Computed values

With SevenNet-l3i5 (machine-learned potential), we obtain for Sr2HfSnN4 in C2/m a Voigt–Reuss–Hill shear modulus of 78.78 GPa and a Young's modulus (Voigt–Reuss–Hill average) of 198.4 GPa.
Calculations on SnSi<sub>2</sub>O<sub>6</sub> in No. 5 with PBEsol yield a unit cell dimension a of 9.202 Å, a lattice constant b of 4.869 Å, a unit-cell edge length c of 5.686 Å, a mass per unit volume of 3.532 g/cm3, an average nearest-neighbour interatomic distance of 1.662 Å and an angle between the a and c axes of the conventional cell of 90.72 °.
With GFN1-xTB (tight binding), we obtain for WMoS<sub>3</sub>Se in No. 156 (biaxially strained by +0.8% in the (0001) plane) (remark: doubtful: it relaxed to a cell whose proportions differ from the given one's by over 8%) a strain energy E<sub>s</sub> of 1.416 meV per atom and an avg. in-plane stress (+ = tension) of 1.583 GPa.
Calculations on ordered TlCl<sub>0.5</sub>Br<sub>0.5</sub> in No. 99 (with the lattice vectors of Cs<sub>2</sub>ClBr) with PBE (remark: doubtful) yield a direction-averaged hole mass m<sub>h</sub> (harmonic mean) of 2.093 m₀.
With PBEsol, we obtain for C36 TiCo2 in P63/mmc (-2% uniaxial strain along [0001]) an electronic DOS in a window of about ±0.4 eV centered on the Fermi energy of 1.349 states/eV per atom, a spin polarisation in the vicinity of the Fermi level of -10.27 %, a maximum local spin moment of 0.479 μB, a strain energy E<sub>s</sub> of 4.847 meV per atom and a uniaxial stress (tension positive) of -6.771 GPa.
Calculations on RhNiCu in I4mm with PBEsol yield a magnetic moment per atom of 0.43 μ_B/atom.
Calculations on BaPbZr<sub>2</sub>O<sub>6</sub> in No. 38 with PBE (remark: doubtful) yield a direction-averaged hole mass m<sub>h</sub> (harmonic mean) of 1.665 m₀.
With r²SCAN, we obtain for VMoN<sub>2</sub> in No. 164 an electronic DOS in a window of about ±0.2 eV centered on the Fermi energy of 0.479 states/eV per atom.
Calculations on Na<sub>4</sub>MnN<sub>2</sub>S in No. 123 (under 6 GPa) with rSCAN yield an electronic DOS in a window of about ±0.2 eV centered on the Fermi energy of 0.223 states/eV per atom.
Calculations on PbTi2SnO6 in R32 with PBE yield a volume of 12.4 Å3/atom.
Calculations on TiSn3Se8 in P-3m1 with PET-MAD-S 1.6 (machine-learned potential) (remark: doubtful: it includes the strain energy of another functional's geometry) yield a ΔH<sub>f</sub> of -0.60 eV per atom.
Calculations on Au2AlSn in P-6m2 with PET-OMat-S (machine-learned potential) yield a volume of 21.3 Å3/atom.
With PET-OMat-S (machine-learned potential), we obtain for LuPtCu<sub>4</sub> in No. 216 (remark: without LO-TO splitting) a highest phonon wavenumber at q = 0 (without LO–TO splitting) of 309 cm-1.
With PBE+U, we obtain for EuTi<sub>4</sub>O<sub>9</sub> in No. 59 a ΔH<sub>f</sub> of -3.50 eV per atom.
With MACE-MPA-0 (machine-learned potential), we obtain for TaRe in No. 65 a volume of 16.3 Å3/atom.
With r²SCAN, we obtain for PbCaZr<sub>2</sub>O<sub>6</sub> in No. 123 a ΔH<sub>f</sub> of -3.08 eV per atom.
Calculations on PbRuO<sub>4</sub> in No. 113 with PBEsol (remark: doubtful: the average over energy may be far from the value at the Fermi level itself, and can even change the other way) yield an electronic DOS in a window of about ±0.4 eV centered on the Fermi energy of 0.423 states/eV per atom.
Calculations on Sc3In2Al3N8 in Cm with PBE yield a ΔH<sub>f</sub> of -0.96 eV per atom.
With MACE-MPA-0 (machine-learned potential), we obtain for Fe<sub>3</sub>RhN in No. 221 (biaxially strained by -0.8% in the (111) plane) a strain energy E<sub>s</sub> of 1.319 meV per atom and an avg. in-plane stress (+ = tension) of -2.342 GPa.
Calculations on AuAg<sub>2</sub>PdIn in No. 160 with r²SCAN yield an electronic DOS in a window of about ±0.2 eV centered on the Fermi energy of 0.297 states/eV per atom.
Calculations on ordered Si<sub>0.5</sub>Ge<sub>0.5</sub> in No. 166 with PBE yield a bulk modulus of 74 GPa.
In experiments on unstrained EuGa4 (I4/mmm), a = 4.407, c = 10.635 Å. With PBE, we obtain for EuGa4 in I4/mmm (+4.5% biaxial strain in the (001) plane) a unit cell dimension a of 4.630 Å, a unit-cell edge length c of 10.22 Å, a mass per unit volume of 6.531 g/cm3, an average nearest-neighbour interatomic distance of 2.752 Å, a shortest bond length from Eu to its first coordination sphere of 3.448 Å and a longest Eu bond length in the first coordination shell of 3.504 Å.
Calculations on BaSrCaMgSi<sub>2</sub>O<sub>8</sub> in No. 156 (+3% strain along the [0001] axis, no transverse cell relaxation) with PBE0@PBE yield a calculated E<sub>g</sub> (direct) of 7.016 eV.
Calculations on Ca4NSbBr2 in I-4m2 (at 2 GPa) with optB86b-vdW yield an effective mass of electrons of 0.39 m₀.